When Mn$_{4}$N (tetramanganese nitride) (space group #221) is calculated with DFT-PBEsol (remark: doubtful), the electronic DOS in a window of about ±0.2 eV centered on the Fermi energy is 0.964 states/eV per atom, the spin polarization near E$_{F}$ is 59.02 %, the shear modulus (VRH average) is 168.9 GPa, the VRH-averaged elastic modulus E is 414.8 GPa, the single-crystal elastic constant C11 is 555.6 GPa and the single-crystal elastic constant C12 is 103.4 GPa.
We ran DFT-PBE on HfO$_{7}$Sc$_{2}$Zr (space group #36) and found that its D$_{calc}$ is 5.351 g/cm³, its average nearest-neighbor distance is 2.030 Å, its unit-cell edge length a is 3.748 Å, its b is 29.32 Å, its c is 5.326 Å and its average of the 5 shortest interatomic distances from the Hf site is 2.050 Å.
We ran DFT-PBE on wurtzite cadmium telluride (space group #186) and found that its atomic volume is 36.3 Å³ per atom. In experiments on CdTe (F-43m), the volume is 34.01 Å³/atom (diffraction).
We ran BLYP on Ge$_{2}$SrZn$_{2}$ (space group #139) (at 1.5 GPa) and found that its electronic DOS in a window of about ±0.2 eV centered on the Fermi energy is 0.243 states/eV per atom.
We ran DFT-PBE on AlGaN$_{2}$ (space group #156) (P3m1 order with 25% unlike pairs) and found that its atomic volume is 11.2 Å³ per atom.
When Al$_{2}$In$_{4}$P$_{3}$Sb$_{3}$ (space group #8) is calculated with DFT (r2SCAN), the atomic volume is 28.1 Å³ per atom.
We ran DFT (r2SCAN) on GeNi$_{3}$Si$_{2}$ (space group #6) and found that its unit-cell edge length a is 5.707 Å, its b is 3.134 Å, its c is 7.988 Å, its D$_{calc}$ is 7.090 g/cm³, its average nearest-neighbor distance is 2.327 Å and its β (conventional cell) is 91.47 deg.
When SiC (silicon carbide) (space group #187) (-2% uniaxial strain along [1-100]) is calculated with LAK, the calculated bandgap energy is 2.34 eV. In experiments on unstrained SiC (4H, P63mc), the band gap is 3.26 eV (below 5 K).
When Bi$_{2}$Pb$_{2}$Se$_{5}$ (space group #164) is calculated with rev-vdW-DF2, the formation energy from the elements is -0.47 eV/atom.
When cubic SrTiO3 (space group Pm-3m) (at 4 GPa) is calculated with PBE0, the calculated bandgap energy is 4.12 eV. Experimentally, SrTiO3 (Pm-3m) at ambient pressure has a band gap of 3.2 eV (powder, photoelectrochemical photocurrent spectrum).
We ran GFN1-xTB (tight binding) on zinc-blende SiGe (space group F-43m) and found that its calculated smallest direct gap is 1.856 eV.
When Br$_{4}$MgZn (space group #10) (on the lattice of MgZnCl4) is calculated with rSCAN, the calculated smallest direct gap is 4.377 eV.
We ran DFT-PBEsol on Co$_{2}$RhTa (space group #123) and found that its lowest zone-center optical phonon frequency (negative if imaginary) is 139.5 cm^-1.
When Cu$_{5}$Pt (space group #65) (-1% uniaxial strain along [001]) is calculated with DFT (r2SCAN), the electronic DOS in a window of about ±0.2 eV centered on the Fermi energy is 0.290 states/eV per atom, the strain energy E$_{s}$ is 0.611 meV/atom and the uniaxial stress (tension positive) is -0.946 GPa.
When Al$_{3}$Cu$_{2}$Rh (space group #42) (at 10 GPa) is calculated with DFT-PBEsol, the atomic volume is 12.9 Å³ per atom.
We ran LAK on alpha-hafnium and found that its electronic DOS in a window of about ±0.2 eV centered on the Fermi energy is 0.602 states/eV per atom.
We ran DFT-PBE on cubic PbTiO3 (space group Pm-3m) and found that its Poisson's ratio (Voigt–Reuss–Hill average) is 0.276, its longitudinal wave velocity of the polycrystalline aggregate is 6.041 km s⁻¹, its v$_{t}$ (polycrystal) is 3.362 km s⁻¹ and its Debye temperature (elastic) is 480.3 K. As measured, PbTiO3 (tetragonal perovskite, P4mm) has a Poisson's ratio of 0.2. As measured, PbTiO3 (P4mm) has a Debye temperature of 337 K (polycrystal, calorimetric, specific heat).
We ran PBE+D3(BJ) on MgCl$_{2}$ (magnesium chloride) (space group #63) and found that its static relative permittivity is 7.0.
We ran DFT (LDA) on Mo$_{2}$ReTe$_{8}$W (space group #25) and found that its formation energy from the elements is -0.08 eV/atom.
When HfO$_{4}$Sn (space group #65) is calculated with GW (G₀W₀@PBE), the calculated bandgap energy is 3.69 eV.
We ran r2SCAN+D3(BJ)+SOC on As$_{2}$Cl$_{2}$Li$_{2}$NbTa (space group #187) and found that its electronic DOS in a window of about ±0.4 eV centered on the Fermi energy is 0.559 states/eV per atom.
We ran DFT-PBEsol on C$_{2}$N$_{2}$NbW$_{3}$ (space group #25) and found that its formation energy from the elements is -0.58 eV/atom.
We ran DFT-PBEsol on AlIn$_{3}$P$_{4}$ (space group #160) (+2% biaxial strain in the (0001) plane) and found that its atomic volume is 24.8 Å³ per atom.
When GePdPt$_{3}$Si$_{3}$ (space group #6) (-0.5% biaxial strain in the (010) plane) is calculated with DFT (r2SCAN), the atomic volume is 15.3 Å³ per atom.